First-principles data

[LDA] MnCu2Al [Fm-3m], on the lattice of MnNi2Al (remark: without LO-TO splitting): highest-frequency Γ mode without LO–TO splitting = 337 cm-1
[GGA-PBEsol] WAlO4 [C2/m], +3% shear strain between [100] and [010] (remark: without LO-TO splitting): highest-frequency Γ mode without LO–TO splitting = 874 cm-1
[r²SCAN] beta-copper mercury iodide, +1.5% uniaxial strain along [001] (remark: without LO-TO splitting): highest-frequency Γ mode without LO–TO splitting = 137 cm-1
[SevenNet-l3i5+D3(BJ) (machine-learned potential)] ordered In0.6Al0.4As [R3m], at 2 GPa (remark: without LO-TO splitting): highest-frequency Γ mode without LO–TO splitting = 357 cm-1
[PET-MAD-S 1.6+D3(BJ) (machine-learned potential)] ordered In0.2Al0.8As0.8Sb0.2 [Imm2] (remark: without LO-TO splitting): highest-frequency Γ mode without LO–TO splitting = 380 cm-1
[PET-OMAD-S (machine-learned potential)] Ta2RuRh [Fm-3m] (remark: without LO-TO splitting): highest-frequency Γ mode without LO–TO splitting = 154 cm-1
[r²SCAN] ordered In0.5Ga0.5P0.75As0.25 [Cmm2] (remark: without LO-TO splitting): highest-frequency Γ mode without LO–TO splitting = 340 cm-1
[GGA-PBEsol] Li5HF4 [R-3m], +2% biaxial strain in the (0001) plane (remark: without LO-TO splitting): highest-frequency Γ mode without LO–TO splitting = 1056 cm-1
[r²SCAN] gray antimony (Sb), +3.38% shear strain between [1-100] and [0001] (remark: without LO-TO splitting): highest-frequency Γ mode without LO–TO splitting = 158 cm-1 [lab value: unstrained Sb (R-3m): highest zone-centre phonon 150.8 cm⁻¹ (single crystal, 290 K, femtosecond pump-probe reflectivity)]
[GGA-PBEsol] ZnNiP [P4/nmm] (remark: without LO-TO splitting): highest-frequency Γ mode without LO–TO splitting = 395 cm-1
[r²SCAN] Cs2Rb2BeAsP [R3m], +2.25% biaxial strain in the (0001) plane, other dimensions held (remark: without LO-TO splitting): highest-frequency Γ mode without LO–TO splitting = 816 cm-1
[HSE] Nb2PtNi [P4/mmm] (remark: without LO-TO splitting): highest-frequency Γ mode without LO–TO splitting = 276 cm-1
[GGA-PBEsol] MgCd2Se2Te [Cm] (remark: without LO-TO splitting): highest-frequency Γ mode without LO–TO splitting = 276 cm-1
[r²SCAN] NiSnF6 [R-3], -1% uniaxial strain along [0001] (remark: without LO-TO splitting): highest-frequency Γ mode without LO–TO splitting = 615 cm-1
[BEEF-vdW] Cs2TeN2 [R-3m] (remark: without LO-TO splitting): highest-frequency Γ mode without LO–TO splitting = 2279 cm-1
[PET-OMAD-S (machine-learned potential)] MgCd2Se3 [Cmc21], +2% biaxial strain in the (001) plane, other dimensions held (remark: without LO-TO splitting): highest-frequency Γ mode without LO–TO splitting = 255 cm-1
[r2SCAN+D3(BJ)] Zr2SnS2Se4 [P3m1], +2.4% uniaxial strain along [11-20], other dimensions held (remark: without LO-TO splitting): highest-frequency Γ mode without LO–TO splitting = 319 cm-1
[vdW-DF] Na2LiRhCl6 [R3] (remark: without LO-TO splitting): highest-frequency Γ mode without LO–TO splitting = 300 cm-1
[r²SCAN] lanthanum indate (LaInO3) [P63/mmc] (remark: without LO-TO splitting): highest-frequency Γ mode without LO–TO splitting = 636 cm-1
[GGA-PBEsol] KGeO6I [P312], +2.4% uniaxial strain along [1-100] (remark: without LO-TO splitting): highest-frequency Γ mode without LO–TO splitting = 689 cm-1
[vdW-DF3-opt2] BaSrCa2Bi2O [I4mm] (remark: without LO-TO splitting): highest-frequency Γ mode without LO–TO splitting = 291 cm-1
[LDA] NbNi2 [P6/mmm] (remark: without LO-TO splitting): highest-frequency Γ mode without LO–TO splitting = 285 cm-1
[HISS] MgY2Rh [P4/mmm] (remark: without LO-TO splitting): highest-frequency Γ mode without LO–TO splitting = 226 cm-1
[r²SCAN] Li2ZnSiSe4 [I-4] (remark: without LO-TO splitting): highest-frequency Γ mode without LO–TO splitting = 413 cm-1
[r²SCAN] BeO [P42/mnm] (remark: without LO-TO splitting): highest-frequency Γ mode without LO–TO splitting = 989 cm-1 [lab value: BeO (bromellite, P63mc): highest zone-centre phonon 1097 cm⁻¹ (Raman)]
[GGA-PBEsol] ordered Mg0.2Hg0.8S0.8Se0.2 [R3m], +1.6% biaxial strain in the (0001) plane, other dimensions held (remark: without LO-TO splitting): highest-frequency Γ mode without LO–TO splitting = 334 cm-1
[r²SCAN] Fr4Na4Te3Se [I4mm], +3% uniaxial strain along [110], other dimensions held (remark: without LO-TO splitting): highest-frequency Γ mode without LO–TO splitting = 179 cm-1
[PET-MAD-S 1.6 (machine-learned potential)] Ga4Sn2TeS [I-4] (remark: without LO-TO splitting): highest-frequency Γ mode without LO–TO splitting = 239 cm-1
[EAM (force field)] Au5Pb [R32] (remark: without LO-TO splitting): highest-frequency Γ mode without LO–TO splitting = 125 cm-1
[GGA-PBEsol] Ti5Ni3 [P4/mmm] (remark: without LO-TO splitting): highest-frequency Γ mode without LO–TO splitting = 303 cm-1
[GGA-PBEsol] AuBiS2 [R-3m] (remark: without LO-TO splitting): highest-frequency Γ mode without LO–TO splitting = 395 cm-1
[r²SCAN] In3GaNAs3 [Amm2] (remark: without LO-TO splitting): highest-frequency Γ mode without LO–TO splitting = 446 cm-1